Simulation summary

Within DFT-r2SCAN, Ge_Al in Sr₂AlBiO₆ (#14) (1 in 4) is found to have a lattice parameter a of 5.667 Å, a unit-cell edge length b of 5.641 Å, a unit-cell parameter c of 9.770 Å, a doped-site bond distance d_avg, averaged over the 6 nearest neighbours of 1.910 Å and a volume change per atom of 1.651 %.
Cu₄C₄N₄SeS₃ (#160) was studied in HISS+SOC, where its average electron effective mass equals 0.50 m_0.
Within DFT (LDA), S_F (4-fold site) in Tl₅F₃Br₂ (#12) (1 in 9) (remark: doubtful) is found to have a M_tot per cell of 0.479 Bohr magnetons and a maximum local spin moment of 0.173 Bohr magnetons.
Within DFT (LDA), v_P× in ScPt₅P (#123) (28-atom cell, from the pure elements) (remark: doubtful: it includes the strain energy of another functional's geometry) is found to have a formation energy E_f of 3.55 eV.
When Ga0.75Al0.25N (alloy, amorphous) is measured, the optical gap is 4.1 eV (film, from transmission cutoff near 300 nm, UV-visible transmission). V_Ga× (site 1 of 2) in ordered Ga₀.₇₅Al₀.₂₅N (#25) (32-atom cell) was studied in B3LYP, where its calculated max. energy gap near E_F equals 1.687 eV, its calculated energy gap between occupied and unoccupied states equals 1.403 eV, its M_tot per cell equals 3 Bohr magnetons and its maximum local spin moment equals 0.611 Bohr magnetons.
A (010)-oriented surface of Cs₂BaCd₂O₄ (#12) (5.9 Å film) was studied in rVV10 (remark: doubtful: it includes the strain energy of another functional's geometry), where its E_surf equals 0.57 J/m².
Within DFT-HSE06, ZnReF₆ (#148) is found to have a maximum local spin moment of 1.816 Bohr magnetons.
Within HSEsol, Ga₄N₃As (#8) is found to have a calculated band gap of 0.00 eV.
As measured, SrCd2 (Imma) has a volume of 28.46 Å³/atom (diffraction). SrCd₂ (#74) was studied in WC, where its volume per atom equals 27.7 Å3/atom.
Co5Ni3B4 (Amm2) was studied in MACE-MPA-0 (machine-learned potential), where its bulk elastic modulus equals 245 GPa.
Pt₄Bi₃SbAs₄ (#146) was studied in DFT-HSE06, where its electronic DOS in a window of about ±0.4 eV centered on the Fermi energy equals 0.126 states/eV per atom.
Y₂ScInN₄ (#25) was studied in r2SCAN+D3(BJ)-ATM, where its calculated max. energy gap near E_F equals 1.198 eV and its calculated energy gap between occupied and unoccupied states equals 1.198 eV.
The (100) surface of In5P3Sb2 (C2) (19.4 Å film) was studied in DFT-HSE06, where its calculated band gap equals 1.30 eV.
Cs₂IrFCl₅ (#107) was studied in DFT-r2SCAN, where its electronic DOS in a window of about ±0.4 eV centered on the Fermi energy equals 0.433 states/eV per atom, its spin polarization around the Fermi energy equals -77.40 % and its maximum local spin moment equals 0.516 Bohr magnetons.
Pt substituting for Pd in LaYPd2 (P4/mmm) (1 in 16) was studied in DFT-PBEsol, where its energy of substitution equals -0.66 eV.
Within rVV10, Sb_Se (site 6 of 7) in ordered HfSe₁.₇₅Te₀.₂₅ (#156) (1 in 21) is found to have an electronic DOS in a window of about ±0.4 eV centered on the Fermi energy of 0.257 states/eV per atom.
Within HISS, a (001)-oriented surface of BaCdS₂ (#62) (6.9 Å film) is found to have an ionization potential of 6.96 eV.
MoNi₂ (#139) was studied in DFT-r2SCAN, where its volume per atom equals 12.1 Å3/atom.
Within PET-OMat-S (machine-learned potential), Ti₂FeCoSb₂ (#160) is found to have an elastic stiffness coefficient c44 of 64.88 GPa, a polycrystalline Poisson's ratio ν (Hill average) of 0.306, a longitudinal acoustic velocity (polycrystalline average) of 5.234 km s⁻¹, a transverse sound velocity v_t of the polycrystalline aggregate of 2.767 km s⁻¹ and a θ_D from the mean sound velocity of 356.2 K.
A (112̄0)-oriented surface of FrRhF₆ (#148) (4.0 Å film) was studied in DFT-PBEsol, where its electron work function equals 7.11 eV.
A (001)-oriented surface of Pb₄CdS₅ (#87) (8.8 Å film) was studied in DFT-HSE06, where its ionization potential equals 4.97 eV.
Bi2Te3-type indium(III) telluride was studied in r2SCAN+D3(BJ), where its electronic DOS in a window of about ±0.4 eV centered on the Fermi energy equals 0.290 states/eV per atom.
When bulk Cu0.75Ni0.25 (alloy, Fm-3m) is measured, the band gap is 0 eV (metallic, no gap). A (100)-oriented surface of NiCu₃ (#139) (3.6 Å film) was studied in HISS, where its calculated band gap equals 0.00 eV.
NaLiZnSe2 (C2/m) was studied in DFT-PBEsol, where its volume per atom equals 21.8 Å3/atom.
Within vdW-DF-C09, MnCl₄ (manganese tetrachloride) (#15) is found to have a maximum local spin moment of 2.713 Bohr magnetons.
Within rVV10, a two-dimensional crystal of Mo₂SSe₂Te (#8) (2 layers) is found to have a cleaving energy of 0.45 J/m².
V_Mg× (site 1 of 3) in Mg₅Ni₃O₈ (#166) (32-atom cell, from the pure elements) was studied in DFT-r2SCAN (remark: doubtful: two programs disagree under PBEsol), where its formation energy E_f equals 7.25 eV.
InAl₃As₂P₂ (#25) was studied in vdW-DF3-opt2, where its volume per atom equals 23.1 Å3/atom.
Within rVV10, a two-dimensional crystal of UO₂F₂ (uranyl fluoride) (#166) (1 layer) is found to have a hole conductivity effective mass (directional harmonic mean) of 4.846 m_0.
In the lab, HfO2 (phase not stated) shows a refractive index of 1.95 (infrared). Within DFT-PBEsol, polar orthorhombic hafnium oxide (#29) is found to have a strong-absorption edge at α = 10 × 10⁴ cm⁻¹ of 4.973 eV, a reflectance at 589 nm of 16.06 %, a real part of the complex refractive index at 589 nm of 2.337, a k at 589 nm of 0.000, a real part of the complex refractive index at 193 nm of 2.965 and a k at 193 nm of 0.999.
A (010)-oriented surface of Y₂Cu₂Ga (#15) (10.8 Å film) was studied in DFT-PBEsol, where its E_surf equals 1.41 J/m².
Within mBEEF, ZrMoSi (#62) (remark: doubtful: it includes the strain energy of another functional's geometry) is found to have a formation energy per atom of -0.70 eV atom⁻¹.